Calculated properties

[r2SCAN+rVV10] MgCd3Se4 (space group #215), temperature: 300 K: frequency below which heat is carried (50%) = 26 cm-1, frequency below which heat is carried (90%) = 62 cm-1
[r2SCAN+SOC] NaBa4Bi3O12 (space group #229), free holes (remark: The undoped crystal's own electrons and holes change the coefficient by 10 μV/K or more up to 10¹⁸ per cm³ at 900 K, and the second set's often at heavier doping and lower temperature too. Those values hang on the gap, and on giving electrons and holes the same relaxation time. r2SCAN usually makes a gap too narrow. HSE06 gives these bands a gap of 2.13 eV): Seebeck coefficient at 600 K (doping 1e+18 per cm³) = 810 μV/K, Seebeck coefficient at 600 K (doping 1e+19 per cm³) = 612 μV/K, Seebeck coefficient at 600 K (doping 1e+20 per cm³) = 414 μV/K, Seebeck coefficient at 600 K (doping 1e+21 per cm³) = 218 μV/K
[r2SCAN+SOC] AgIn3Se5 (space group P1) (remark: The undoped crystal's own electrons and holes change the coefficient by 10 μV/K or more up to 10¹⁸ per cm³ at 900 K, and the second set's often at heavier doping and lower temperature too. Those values hang on the gap, and on giving electrons and holes the same relaxation time. r2SCAN usually makes a gap too narrow. HSE06 gives these bands a gap of 1.28 eV): undoped Seebeck coefficient with scattering by density of states (600 K) = -714 μV/K, undoped Seebeck coefficient with scattering by density of states (900 K) = -464 μV/K
[HSE] TmMgGa (space group #189), free holes: Seebeck coefficient at 900 K (doping 1e+18 per cm³) = -36 μV/K, Seebeck coefficient at 900 K (doping 1e+19 per cm³) = -36 μV/K, Seebeck coefficient at 900 K (doping 1e+20 per cm³) = -33 μV/K, Seebeck coefficient at 900 K (doping 1e+21 per cm³) = 27 μV/K
[r2SCAN and r2SCAN+rVV10] Y2Ag2Te3S (space group #8): static dielectric constant = 18.8
[r²SCAN] BaSn2O3 (space group C2), at 300 K: lattice thermal conductivity within one 100 nm grain (a) = 1.2 W/(m K), lattice thermal conductivity within one 100 nm grain (b) = 0.87 W/(m K), lattice thermal conductivity within one 100 nm grain (c) = 0.85 W/(m K)
[r2SCAN+rVV10 and r2SCAN] 2H ε-gallium selenide: mean longitudinal polar phonon = 30 meV
[r²SCAN] Ca3AlN3 (space group P21/c), at 600 K: lattice thermal conductivity = 2.1 W/(m K), isotopically pure lattice thermal conductivity = 2.1 W/(m K), lattice thermal conductivity in 100 nm grains = 1.9 W/(m K), lattice thermal diffusivity = 0.79 mm²/s, isochoric heat capacity = 2.66 MJ/(m³ K), heat capacity weighted anharmonic linewidth percent of frequency = 5.4
[r2SCAN+U and HSE06] calcite-type nickel carbonate: static dielectric constant = 6.5
[r²SCAN] CaBi4Si3O13 (space group #173), temperature: 300 K: lattice thermal conductivity within one 100 nm grain (a) = 1.0 W/(m K), lattice thermal conductivity within one 100 nm grain (b) = 1.0 W/(m K), lattice thermal conductivity within one 100 nm grain (c) = 0.92 W/(m K)
[HSE] FePO4 (space group Cmcm): electronic permittivity = 3.72, refractive index = 1.93, birefringence = 0.156, reflectance below the gap = 0.101, electronic polarisability = 7.38 Å³ per formula unit; vs measured: FePO4 (heterosite, Pnma): refractive index 1.86 (at 589 nm, least principal value, natural mineral, may contain Mn)
[r2SCAN+rVV10] Pb2CdO2Br2 (space group #12), temperature: 600 K: cubic forces at classical thermal displacements percent of harmonic = 28, four phonon percent of heat carrying phonons scattering = 21, tunnelling percent of conductivity = 15
[r2SCAN+SOC] YScN2 (space group #166), free holes (remark: The undoped crystal's own electrons and holes change the coefficient by 10 μV/K or more up to 10¹⁹ per cm³ at 600 K and up to 10¹⁹ at 900 K, and the second set's often at heavier doping and lower temperature too. Those values, of which some even have their sign reversed, hang on the gap, and on giving electrons and holes the same relaxation time. r2SCAN usually makes a gap too narrow. HSE06 gives these bands a gap of 0.94 eV): Seebeck coefficient at 300 K (doping 1e+18 per cm³) = 479 μV/K, Seebeck coefficient at 300 K (doping 1e+19 per cm³) = 290 μV/K, Seebeck coefficient at 300 K (doping 1e+20 per cm³) = 136 μV/K, Seebeck coefficient at 300 K (doping 1e+21 per cm³) = 38 μV/K
[r2SCAN+SOC] Tm(HCO2)3 (thulium formate) (space group #160), free holes: Seebeck coefficient at 900 K (doping 1e+18 per cm³) = 857 μV/K, Seebeck coefficient at 900 K (doping 1e+19 per cm³) = 659 μV/K, Seebeck coefficient at 900 K (doping 1e+20 per cm³) = 460 μV/K, Seebeck coefficient at 900 K (doping 1e+21 per cm³) = 261 μV/K
[r2SCAN+rVV10] Cs2DyCl5 (space group Pnma): volume = 32.8 Å³/atom; vs measured: volume 34.08 Å³/atom (diffraction)
[r2SCAN+SOC] NASICON-type BaZr4(PO4)6, free holes (remark: The holes are so heavy that they may hop rather than move in bands, which the calculation assumes): Seebeck coefficient at 600 K (doping 1e+18 per cm³) = 831 μV/K, Seebeck coefficient at 600 K (doping 1e+19 per cm³) = 633 μV/K, Seebeck coefficient at 600 K (doping 1e+20 per cm³) = 434 μV/K, Seebeck coefficient at 600 K (doping 1e+21 per cm³) = 235 μV/K